cubic manganese monogermanide (MnGe) (#198) by rMS-RPBEl => mean density of states in a window of roughly ±0.2 eV centred on E$_{F}$ 0.341 states/eV per atom, spin polarisation of the electronic states near the Fermi level -47.44 %, maximum site-projected spin moment 2.258 μ_B [measured: ordered moment = 1.83 μB (B20 cubic, for Mn, 10 K, neutron powder diffraction)]
monoclinic CrPTe$_{3}$ (#12), -2% isotropic strain within the (001) plane by LDA => mean density of states in a window of roughly ±0.2 eV centred on E$_{F}$ 0.321 states/eV per atom, spin polarisation of the electronic states near the Fermi level 9.78 %, maximum site-projected spin moment 3.237 μ_B
trigonal Au$_{2}$CaGa$_{2}$Sr (#164), -3% strain along [0001], no Poisson relaxation by PBEsol (remark: doubtful: the k-mesh, or the interpolation on it, may be too coarse) => mean density of states in a window of roughly ±0.2 eV centred on E$_{F}$ 0.536 states/eV per atom
Au3Ag4 (I4/mmm) by HSE06 => mean density of states in a window of roughly ±0.2 eV centred on E$_{F}$ 0.233 states/eV per atom
rhombohedral Au$_{2}$PdY$_{4}$Zn (#166), +2% strain along [11$\bar{2}$0], no Poisson relaxation by HSE06 => mean density of states in a window of roughly ±0.2 eV centred on E$_{F}$ 0.449 states/eV per atom
tetragonal Co$_{4}$Ga$_{3}$Sn (#123), uniaxially strained by +0.75% along [100] by r2SCAN => mean density of states in a window of roughly ±0.2 eV centred on E$_{F}$ 0.575 states/eV per atom, E(ε) − E(0) 0.403 meV/atom, tension-positive uniaxial stress 1.440 GPa
CaLa2Zn6 (P6/mmm) by WC => mean density of states in a window of roughly ±0.2 eV centred on E$_{F}$ 0.840 states/eV per atom
monoclinic CuNi$_{2}$Se$_{6}$ (#12), uniaxially strained by -1% along [010] by r2SCAN (remark: doubtful: it relaxed to a cell whose proportions differ from the given one's by over 8%) => mean density of states in a window of roughly ±0.2 eV centred on E$_{F}$ 0.426 states/eV per atom, E(ε) − E(0) 0.706 meV/atom, tension-positive uniaxial stress -1.211 GPa
In5Sn2 (C2/m) by r2SCAN (remark: doubtful) => mean density of states in a window of roughly ±0.2 eV centred on E$_{F}$ 0.436 states/eV per atom
trigonal Fe$_{2}$Ga (#164) by r2SCAN => mean density of states in a window of roughly ±0.2 eV centred on E$_{F}$ 0.306 states/eV per atom, ⟨v$_{F}$⟩ 6.846 10⁵ m/s, spin polarisation of the electronic states near the Fermi level 17.71 %, Hill-averaged shear modulus G$_{H}$ 69.49 GPa, isotropic Young's modulus in the Voigt–Reuss–Hill (VRH) scheme 181.9 GPa, C$_{11}$ 300.2 GPa
monoclinic CoNi$_{6}$Pd$_{2}$ (#12) by MS-B86bl => mean density of states in a window of roughly ±0.2 eV centred on E$_{F}$ 0.934 states/eV per atom, spin polarisation of the electronic states near the Fermi level -70.59 %, maximum site-projected spin moment 2.022 μ_B
orthorhombic Ag$_{3}$GaSr$_{4}$ (#25) by PBEsol => mean density of states in a window of roughly ±0.2 eV centred on E$_{F}$ 0.631 states/eV per atom, Hill-averaged shear modulus G$_{H}$ 14.39 GPa, isotropic Young's modulus in the Voigt–Reuss–Hill (VRH) scheme 37.41 GPa, Poisson's ratio ν$_{H}$ in the Hill approximation 0.300, longitudinal acoustic velocity (polycrystalline average) 3.135 km s⁻¹, speed of sound (shear waves, polycrystal) 1.676 km s⁻¹
NbPdNi2Si4 (Pm), on the lattice of HfPdNi2Si4 by PBEsol => mean density of states in a window of roughly ±0.2 eV centred on E$_{F}$ 0.379 states/eV per atom
In2Se (P63/mmc) by WC => mean density of states in a window of roughly ±0.2 eV centred on E$_{F}$ 0.325 states/eV per atom
tetragonal MnRuV$_{4}$ (#123) by SCAN => mean density of states in a window of roughly ±0.2 eV centred on E$_{F}$ 0.586 states/eV per atom
orthorhombic MoSeTe (#31) by LDA => mean density of states in a window of roughly ±0.2 eV centred on E$_{F}$ 0.333 states/eV per atom, Hill-averaged shear modulus G$_{H}$ 81.71 GPa, isotropic Young's modulus in the Voigt–Reuss–Hill (VRH) scheme 199.0 GPa, Poisson's ratio ν$_{H}$ in the Hill approximation 0.218, longitudinal acoustic velocity (polycrystalline average) 5.329 km s⁻¹, speed of sound (shear waves, polycrystal) 3.200 km s⁻¹
trigonal Al$_{3}$Cu$_{2}$Ru (#164) by HSE06 => mean density of states in a window of roughly ±0.2 eV centred on E$_{F}$ 0.252 states/eV per atom
A15 GeV$_{3}$ (#223) by LDA => mean density of states in a window of roughly ±0.2 eV centred on E$_{F}$ 1.558 states/eV per atom
tetragonal GaNi$_{2}$Ru (#123) by PBEsol+SOC => mean density of states in a window of roughly ±0.2 eV centred on E$_{F}$ 1.255 states/eV per atom, maximum site-projected spin moment 0.122 μ_B, largest single-atom μ$_{orb}$ (magnitude) 0.012 μ_B
Ag2F3 (R-3c), started as R-3 by MGGAC => mean density of states in a window of roughly ±0.2 eV centred on E$_{F}$ 0.440 states/eV per atom
tetragonal SiZn$_{8}$ (#139), lattice fixed to that of Cu$_{8}$Si by MS-B86bl (remark: doubtful: the k-mesh, or the interpolation on it, may be too coarse) => mean density of states in a window of roughly ±0.2 eV centred on E$_{F}$ 0.231 states/eV per atom
monoclinic AgBi$_{2}$PbTe$_{4}$ (#10), at 2 gigapascals by r2SCAN (remark: doubtful) => mean density of states in a window of roughly ±0.2 eV centred on E$_{F}$ 0.434 states/eV per atom
Ta2MoMn (Fm-3m) by LDA => mean density of states in a window of roughly ±0.2 eV centred on E$_{F}$ 0.685 states/eV per atom, ⟨v$_{F}$⟩ 4.618 10⁵ m/s
ScTiMn2 (P4/mmm) by PBEsol => mean density of states in a window of roughly ±0.2 eV centred on E$_{F}$ 1.087 states/eV per atom, ⟨v$_{F}$⟩ 2.907 10⁵ m/s, spin polarisation of the electronic states near the Fermi level -72.99 %, maximum site-projected spin moment 1.544 μ_B
tetragonal GaNi$_{6}$Ti (#123), applied [100]–[001] shear of +1.8% by PBEsol => mean density of states in a window of roughly ±0.2 eV centred on E$_{F}$ 0.789 states/eV per atom, E(ε) − E(0) 1.556 meV/atom, shearing stress 2.497 GPa
orthorhombic Au$_{4}$HfScSi$_{2}$ (#38), -2.4% isotropic strain within the (001) plane by r2SCAN => mean density of states in a window of roughly ±0.2 eV centred on E$_{F}$ 0.244 states/eV per atom, E(ε) − E(0) 16.51 meV/atom, half-trace of the in-plane stress tensor (compression negative) -6.376 GPa
rhombohedral Al$_{3}$Cu$_{3}$Ru (#160), +2% strain along [11$\bar{2}$0], no Poisson relaxation by optPBE-vdW => mean density of states in a window of roughly ±0.2 eV centred on E$_{F}$ 0.535 states/eV per atom
tetragonal Co$_{4}$GeMn$_{2}$Si (#123), +2% isotropic strain within the (001) plane by WC => mean density of states in a window of roughly ±0.2 eV centred on E$_{F}$ 0.322 states/eV per atom, spin polarisation of the electronic states near the Fermi level 98.60 %, maximum site-projected spin moment 3.001 μ_B
η-AuSn4 (Ccce), -1% biaxial strain in the (001) plane by PBEsol => mean density of states in a window of roughly ±0.2 eV centred on E$_{F}$ 0.441 states/eV per atom, E(ε) − E(0) 1.611 meV/atom, half-trace of the in-plane stress tensor (compression negative) -1.085 GPa
orthorhombic Cu$_{3}$O$_{5}$Sr$_{2}$ (#65) by BLYP => mean density of states in a window of roughly ±0.2 eV centred on E$_{F}$ 0.315 states/eV per atom
TiNbMo3Al3 (Pmm2) by r2SCAN => mean density of states in a window of roughly ±0.2 eV centred on E$_{F}$ 0.622 states/eV per atom
rhombohedral AsS$_{4}$Sb$_{2}$ (#166) by r2SCAN+SOC => mean density of states in a window of roughly ±0.2 eV centred on E$_{F}$ 0.339 states/eV per atom